With DFT (LDA), we obtain for polar Pca2₁ ZrO2 containing Sc on 6.25% of cation sites together with compensating O-site vacancies on 1.56% of O sites ((001) film, biaxial strain ε = +3%, one quasi-random cation arrangement in a Zr30Sc2O63 cell) (remark: not checked against measurements) an a of 5.357 Å, a b of 5.166 Å and a lattice constant c of 4.946 Å. Calculations on anatase-type TiO2 containing 1 oxygen vacancy and 1 Ti-site Ca for every 8 formula units (lowest-energy configuration found, zero stress, space group Cm, ideal anatase axes with a ≤ b) with r2SCAN+rVV10 (remark: not checked against measurements; the anatase cell is probably only metastable) yield a lattice constant a of 3.757 Å, a lattice constant b of 3.806 Å, a lattice parameter c of 10.103 Å, a cell volume per formula unit of 36.12 Å^3 and a maximum deviation from 90° of the angles between lattice vectors of 0.4 deg. With DFT-r2SCAN, we obtain for Sr2Nb5O9 in P4/mmm a lattice constant a of 4.150 Å and a lattice parameter c of 12.039 Å. When it is measured, a = 4.141, c = 12.04 Å (293 K, diffraction). Calculations on inverse perovskite PbBa3O in Pm-3m with DFT-r2SCAN (remark: without dispersion, so weakly bound layers or chains may lie too far apart) yield a lattice constant a of 5.490 Å. In the lab, it shows a = 5.489 Å (single crystal, 295 K, single-crystal X-ray diffraction). Calculations on ZrCuSiAs in P4/nmm with DFT-r2SCAN yield a lattice constant a of 3.650 Å and a lattice parameter c of 9.706 Å. In experiments on it, a = 3.661, c = 9.604 Å (powder X-ray diffraction). With DFT-r2SCAN, we obtain for NaCl-type AlN with In substituting 41.7% of the cations (cell and ions relaxed to zero stress, single Al28In20N48 SQS cell) (remark: not checked against measurements) an a of 4.361 Å. Calculations on polar Pca2₁ Hf0.5Zr0.5O2 containing Sb on 18.8% of cation sites together with compensating O-site vacancies on 4.69% of O sites (cell and ions relaxed to zero stress, single Hf13Zr13Sb6O61 SQS cell) with DFT-HSE06 (remark: not checked against measurements) yield an a of 5.344 Å, a b of 5.093 Å and a lattice constant c of 5.135 Å. Calculations on ZB Al0.75Sc0.25N containing 8.33% yttrium (cation basis) (cell and ions relaxed to zero stress, single Al32Sc12Y4N48 SQS cell) with DFT-PBEsol (remark: not checked against measurements) yield an a of 4.562 Å. Calculations on cubic InNi2Sc in Fm-3m with DFT-r2SCAN yield a lattice constant a of 6.2221 Å. Calculations on wurtzite AlN with Yb on 33.3% of the cation sites (stress-free, one quasi-random Al32Yb16N48 cell) with DFT-PBEsol (remark: not checked against measurements) yield an a of 3.329 Å and a lattice constant c of 5.114 Å. Calculations on polar orthorhombic (Pca21) HfO2 with Pr on 12.5% of the cation sites and compensating vacancies on 3.12% of the O sites (stress-free, one quasi-random Hf28Pr4O62 cell) with DFT-PBEsol (remark: not checked against measurements; the polar phase is strongly distorted) yield an a of 5.228 Å, a b of 5.092 Å and a lattice constant c of 5.143 Å. Calculations on polar Pca2₁ ZrO2 containing Y on 12.5% of cation sites together with compensating O-site vacancies on 3.12% of O sites ((001) film, biaxial strain ε = +2%, one quasi-random cation arrangement in a Zr28Y4O62 cell) with r2SCAN+rVV10 (remark: not checked against measurements; a more distorted form of the stress-free polar phase is lower) yield an a of 5.388 Å, a b of 5.203 Å and a lattice constant c of 5.089 Å. With r2SCAN+rVV10, we obtain for polar Pca2₁ HfO2 containing Ca on 3.12% of cation sites together with compensating O-site vacancies on 1.56% of O sites ((001) film, biaxial strain ε = -2%, one quasi-random cation arrangement in a Hf31CaO63 cell) (remark: not checked against measurements) an a of 5.131 Å, a b of 4.921 Å and a lattice constant c of 5.132 Å. Calculations on zinc blende GaN with Mg on 4.17% of the cation sites and O on 4.17% of the anion sites (stress-free, one quasi-random Ga46Mg2N46O2 cell) with DFT-PBEsol (remark: not checked against measurements) yield an a of 4.505 Å. Calculations on NaCl-type Ga0.75Sc0.25N with Al substituting 50% of the cations (cell and ions relaxed to zero stress, single Al24Sc12Ga12N48 SQS cell) with r2SCAN+rVV10 yield an a of 4.211 Å. Calculations on wurtzite AlN doped with 41.7% Sc on the cation sites (cell and ions relaxed to zero stress, single Al28Sc20N48 SQS cell) with r2SCAN+rVV10 yield an a of 3.308 Å and a lattice constant c of 4.976 Å. With r2SCAN+rVV10, we obtain for polar Pca2₁ ZrO2 containing Mg on 3.12% of cation sites together with compensating O-site vacancies on 1.56% of O sites ((001) film, biaxial strain ε = -1%, one quasi-random cation arrangement in a Zr31MgO63 cell) (remark: not checked against measurements) an a of 5.209 Å, a b of 5.008 Å and a lattice constant c of 5.126 Å. Calculations on layered hexagonal GaN doped with 8.33 cat% Y, held flat (epitaxial constraint: wurtzite-phase (0001), biaxial strain -1%, single quasirandom configuration, Ga44Y4N48) with DFT-r2SCAN (remark: not checked against measurements) yield an a of 3.207 Å and a lattice constant c of 5.387 Å. With DFT-r2SCAN, we obtain for C15 V2Ta in Fd-3m a lattice constant a of 7.101 Å. Experimentally, V2Ta (Fd-3m) has a = 7.16 Å (MgCu2 type, neutron diffraction). With DFT (LDA), we obtain for polar Pca2₁ ZrO2 containing Y on 6.25% of cation sites together with compensating O-site vacancies on 1.56% of O sites ((001) film, biaxial strain ε = +1%, one quasi-random cation arrangement in a Zr30Y2O63 cell) (remark: not checked against measurements) an a of 5.273 Å, a b of 5.082 Å and a lattice constant c of 5.025 Å. With DFT (LDA), we obtain for polar orthorhombic (Pca21) HfO2 with Ti on 6.25% of the cation sites ((001) film at -1% biaxial strain, one quasi-random Hf30Ti2O64 cell) (remark: not checked against measurements) an a of 5.118 Å, a b of 4.908 Å and a lattice constant c of 5.016 Å. With DFT-PBEsol, we obtain for tetragonal Os2LaSi2 in I4/mmm a lattice constant a of 4.1894 Å and a lattice parameter c of 9.9568 Å. In the lab, it shows a = 4.199 Å. With DFT-r2SCAN, we obtain for orthorhombic tungsten diphosphide (WP2) in Cmc21 (lattice constants a < c < b) a lattice constant a of 3.183 Å, a lattice constant b of 11.173 Å and a lattice parameter c of 4.990 Å. Experimentally, it has a = 3.165, b = 11.16, c = 4.973 Å (diffraction, on the paper's own axes). Calculations on polar orthorhombic (Pca21) HfO2 with Gd on 6.25% of the cation sites and compensating vacancies on 1.56% of the O sites ((001) film at 0% biaxial strain, one quasi-random Hf30Gd2O63 cell) with DFT-PBEsol (remark: not checked against measurements) yield an a of 5.247 Å, a b of 5.036 Å and a lattice constant c of 5.075 Å. Calculations on layered hexagonal GaN doped with 16.7 cat% Lu, held flat (epitaxial constraint: wurtzite-phase (0001), biaxial strain -1%, single quasirandom configuration, Ga40Lu8N48) with DFT (LDA) (remark: not checked against measurements) yield an a of 3.205 Å and a lattice constant c of 5.143 Å. With r2SCAN+rVV10, we obtain for NaCl-type Al0.75Sc0.25N with La substituting 2.08% of the cations (cell and ions relaxed to zero stress, single Al35Sc12LaN48 SQS cell) (remark: not checked against measurements) an a of 4.209 Å. Calculations on the planar-constrained layered hexagonal phase of Al0.67Sc0.33N with 2.08% of the cations replaced by Be and 2.08% of the anions by O (cell and ions relaxed to zero stress, single Al31Sc16BeN47O SQS cell) with DFT-r2SCAN (remark: not checked against measurements) yield an a of 3.429 Å and a lattice constant c of 4.293 Å. Calculations on ZB AlN containing 33.3% chromium (cation basis) (cell and ions relaxed to zero stress, single Al32Cr16N48 SQS cell) with DFT (LDA) (remark: not checked against measurements; an electronic state is unsure) yield an a of 4.346 Å. Calculations on NiAs-type nickel bismuthide with DFT-r2SCAN yield a lattice constant a of 4.1171 Å and a lattice parameter c of 5.2414 Å. Measurements on NiBi (P63/mmc) find a = 4.072, c = 5.345 Å (NiAs type). Calculations on the 180° domain wall on (010) in polar orthorhombic (Pca21) Zr0.821Ti0.179O2 (with the tetragonal pattern reversed and the polar layers in register, which is locally Pbca, one random arrangement of 168 sites) with r2SCAN+rVV10 yield a single-domain lattice constant a of 5.276 Å, a lattice constant b (of a single domain) of 5.003 Å and a single-domain lattice constant c of 5.040 Å. Calculations on layered hexagonal AlN co-doped with 16.7 cat% Ca and 8.33 cat% V, held flat (cell and ions relaxed to zero stress, single Al36Ca8V4N48 SQS cell) with DFT (LDA) (remark: not checked against measurements) yield an a of 3.389 Å and a lattice constant c of 4.233 Å. Calculations on La-doped polar orthorhombic (Pca2_1) HfO2 with La on 6.25% of cation sites, compensating vacancies on 1.56% and uncompensated vacancies on 1.56% of the O sites (cell and ions relaxed to zero stress, single Hf30La2O62 SQS cell) with DFT (LDA) (remark: not checked against measurements) yield an a of 5.204 Å, a b of 4.995 Å and a lattice constant c of 5.035 Å.